Lu2MoO6 (C2/c)
functional: r2SCAN
lattice thermal conductivity along the a axis at 300 K from the Boltzmann transport equation with r2SCAN: 2.42 W/(m·K)
phonon thermal conductivity along b at 300 K from r²SCAN Boltzmann transport calculations: 2.21 W/(m·K)
lattice thermal conductivity along [001] at 300 K obtained by solving the BTE with r2SCAN force constants: 3.03 W/(m·K)
phonon mean free path at 50% cumulative lattice thermal conductivity at 300 K (BTE, r2SCAN): 18.5 nm
Tr(κL)/3 of the isotopically pure material at 300 K (BTE, r2SCAN functional): 2.60 W/(m·K)
four-phonon scattering rate of heat-carrying phonons normalized to their total rate at 300 K (Boltzmann equation, r2SCAN functional): 6.2 %

MAX-phase InZr2N
functional: phonons alone in r2SCAN, at 300 K
electron MFP at 300 K: 6.61 nm

hexagonal Li3P (P6_3/mmc, no. 194)
functional: HSE06+D3
volume: 13.2 Å3/atom
experiment: volume = 14.63 Å³/atom (167 K, diffraction)

monoclinic PaCs2F7 (C2/c, no. 15)
functional: HSE06, on the structure from r2SCAN
ion-clamped dielectric constant from the HSE06 hybrid functional: 2.40

thortveitite-type V2Mn2O7
functional: r2SCAN+DMFT at 600 K with no U on the anions, paramagnetic, at long wavelengths
zero-frequency electronic refractive index n(0) within DMFT: 2.37

CuTiO3 (P-1)
functional: r2SCAN+U
highest magnetic moment on any atom: 0.71 Bohr magnetons
saturation magnetization: 0.00 T
ferromagnetic stabilization energy relative to the lowest competing magnetic order: -5 meV per magnetic atom

tetragonal SnHgCuAgTe4(213) (I-4, no. 82)
functional: r2SCAN
surface energy σ: 0.33 J/m2

half-Heusler SnPtTi
functional: r2SCAN+rVV10
magnetic moment: 0.00 μB/atom